Q: What does r2SCAN+rVV10 give for ThCr2Si2-type SrPd2Sb2 (I4/mmm)?
A: The volume per atom is 23 Å^3/atom.

Task: estimate the DFT (r2SCAN) result for orthorhombic HoNiIn4 (Cmcm).
Answer: volume per atom 22 Å^3/atom

Q: What does DFT (r2SCAN) give for cubic Hf3ZrN3 (I-43m)?
A: The volume per atom is 13 Å^3/atom.

Q: What does DFT (r2SCAN) give for orthorhombic Sc5As3 (Pnma)?
A: The volume per atom is 20 Å^3/atom.

Q: What does r2SCAN+D4 give for monoclinic Ta6TeSe2 (C2/m)?
A: The volume per atom is 20 Å^3/atom.

As measured, BiTaO4 (Pnna) has a volume of 13.72 Å³/atom (diffraction).
Task: estimate the r2SCAN+rVV10 result for BiTaO4 (P-1).
Answer: volume per atom 13 Å^3/atom

Task: estimate the DFT (r2SCAN) result for orthorhombic PrCuGa2 (Cmcm).
Answer: volume per atom 20 Å^3/atom

Task: estimate the DFT (r2SCAN) result for rhombohedral ordered Sc4Zr0.5Ti4.5B18 (R-3m).
Answer: volume per atom 9 Å^3/atom